Calculations on Ba3Cr2S6 (R-3c) with r²SCAN yield a computed energy band gap of 1.29 eV.

Calculations on DyNi4As2 (P42/mnm) with r²SCAN (remark: 4f moments left out) yield a magnetic moment of 0.00 μB/atom.

With r²SCAN, we obtain for VWO₅ (Pnma) a formation energy per atom of -2.37 eV atom⁻¹.

With r²SCAN, we obtain for YCoSi (Pnma) a shear modulus of elasticity of 63 GPa and a Young's modulus (Y) of 155 GPa.

With revTPSS, we obtain for Cu2Sb-type manganese aluminum germanide a computed energy band gap of 0.00 eV. Measurements on it find a band gap of 0 eV (metallic, no gap).

With r2SCAN+U, we obtain for Mg₄FeO₅ (I4/m) a magnetic moment of 0.00 μB/atom.

With HSE06, we obtain for CdBe₃₁Te₃₂ (P4̄3m) a volume per atom of 22.7 Å³ per atom.

Calculations on BaLa₅Sb₂Te₄ (P4/mmm) with r2SCAN+rVV10 yield a magnetic moment of 0.00 μB/atom.